First-principles data

| crystal | symmetry | case | functional | remark | result | experiment |
|---|---|---|---|---|---|---|
| cubic NaZnF₃ | Pm3̄m | - | SCAN | - | electron effective mass 0.48 electron masses | - |
| TiNbCu2 | P2/m | (100) surface, 9.6 Å film | PBEsol | - | mean distance to the nearest neighbour 2.605 Å; distance between the film's outermost nuclei 7.704 Å; shortest distance between two atoms 2.557 Å | - |
| trigonal CoPdNi(112̄0) surface | P3m1 | 6.5 Å thick layer | RPBE | - | magnetic moment 0.99 μB per atom | - |
| monoclinic Ta₂O₂F₃ | C2/c | niobium substitutional on tantalum (Nb_Ta), 1 of 8 replaced | optB88-vdW | doubtful | density of states within about 0.4 eV of the Fermi level 0.367 states/eV per atom | - |
| Ca2N | R-3m | (11-20) surface, 3.6 Å film | r2SCAN | doubtful: it includes the strain energy of another functional's geometry | surface energy 0.73 J/m² | - |
| SrHfCO | R3m | P substituting for O, 1 in 7 | PBE | - | lattice constant a 3.468 Å; lattice constant c 18.13 Å; mean distance from the doped site to its 6 nearest neighbours 2.667 Å; change in volume per atom 3.788 % | - |
| triclinic Cd₅Zn₅S₂Te₈ | P1 | neutral zinc-site vacancy (V_Zn) (site 5 of 5), 40-atom supercell, referenced to the pure elements | PBE+D3 | doubtful: it includes the strain energy of another functional's geometry | formation energy 1.81 eV | - |
| orthorhombic Ti₂ZrNbO₈ | C222 | - | SevenNet-l3i5 (machine-learned potential) | - | bulk modulus 162 GPa | - |
| Sr2PdO3 | Immm | N substituting for O (next to 1 Pd), 1 in 15 | PBE0@PBE | - | calculated widest gap near the Fermi level 2.270 eV; calculated gap between filled and empty levels 2.270 eV; net spin moment of the cell 1.002 μB; largest spin moment on one atom 0.217 μB | - |
| WC-type MoN | P-6m2 | - | PBEsol | - | density of states within about 0.2 eV of the Fermi level 0.553 states/eV per atom; mean Fermi velocity 6.214 10⁵ m/s | - |
| C54 TiGe₂(100) surface | Fddd | 5.0 Å thick layer | MS2 | - | work function 4.00 eV | - |
| cubic GaN | - | - | PBE | - | volume 11.8 Å³ per atom | GaN (P63mc): volume 11.52 Å³/atom (diffraction) |
| B2 HfRu(110) surface | Pm3̄m | 13.6 Å thick layer | vdW-DF-cx | - | density of states within about 0.2 eV of the Fermi level 0.533 states/eV per atom | - |
| Sr2CeSnO6 | P4/mmm | - | PBEsol | - | density 5.833 g/cm³; mean distance to the nearest neighbour 2.246 Å; lattice constant a 5.959 Å; lattice constant c 4.249 Å; mean distance from Sr to its 12 nearest neighbours 2.989 Å | - |
| HfO₂ | - | (100)-oriented film, thickness ~7 Å, Se replacing the outermost O atoms | PBEsol | - | calculated band gap 0.00 eV | - |
| trigonal Sn₂GeSTe₂ | P3m1 | antimony substitutional on germanium (Sb_Ge), 1 of 4 replaced | PBE | - | substitution energy 0.58 eV | - |
| orthorhombic ordered Mg₀.₁₂₅Zn₀.₈₇₅O | Amm2 | silver substitutional on zinc (Ag_Zn) (site 3 of 4), 1 of 14 replaced | revPBE | doubtful: it includes the strain energy of another functional's geometry | substitution energy 3.94 eV | - |
| orthorhombic InAl₂P₂As(100) surface | Imm2 | 6.0 Å thick layer | PBE | - | electron affinity 5.01 eV | - |
| trigonal Cd₃S₂Te(112̄0) surface | P3̄m1 | 6.0 Å thick layer | rev-vdW-DF2 | doubtful: it includes the strain energy of another functional's geometry | surface energy 0.71 J/m² | - |
| triclinic Na₃LiInVO₆ | P1 | - | PBEsol | doubtful | electron effective mass 4.59 electron masses | - |
| Al2Ni | P-3m1 | neutral Al vacancy, 27-atom cell | PBEsol | - | mean outward shift of the defect site's first shell of neighbours 0.017 Å; largest shift of a host atom 0.058 Å | - |
| MgHgSe2 | P3m1 | Sb substituting for Se (next to 1 Hg and 3 Mg), 12.5% Sb | PBEsol | - | calculated gap between filled and empty levels 0.000 eV | - |
| TaNb3C4 | C2/m | - | r2SCAN | - | density of states within about 0.4 eV of the Fermi level 0.343 states/eV per atom | - |
| monoclinic CoNiSi₄(100) surface | C2/m | 12.3 Å thick layer | PBE | - | density of states within about 0.2 eV of the Fermi level 0.262 states/eV per atom | - |
| antifluorite Be₂B(111) surface | - | 13.2 Å thick layer | RPBE | - | density of states within about 0.2 eV of the Fermi level 0.383 states/eV per atom | - |
| AlRu | - | (110)-oriented film, thickness ~8 Å, Zr replacing the outermost Al atoms | LDA | - | work function 4.60 eV | - |
| Ge2N2O | Cmc21 | (010) surface, 11.7 Å film | PBE | - | electron affinity 4.98 eV | - |
| ordered Mo₀.₅W₀.₅S₂ | - | free-standing 2D crystal | PBE | - | ionization energy 5.84 eV | - |
| NaMoO2 | R-3m | (11-20) surface, 5.7 Å film | r2SCAN | - | electron affinity 1.83 eV | - |
| rhombohedral ordered Ta₀.₅Nb₀.₅C(112̄0) surface | R3̄m | 7.9 Å thick layer | PBEsol | - | density of states within about 0.2 eV of the Fermi level 0.516 states/eV per atom | - |
| trigonal Ga₃NAs₂ | P3m1 | - | LDA | - | lattice constant a 3.711 Å; lattice constant c 9.185 Å | - |
| monoclinic Al₂Se₃(010) surface | Cc | 13.4 Å thick layer | r2SCAN | - | calculated band gap 2.41 eV | bulk Al2Se3 (Cc): band gap 3.1 eV |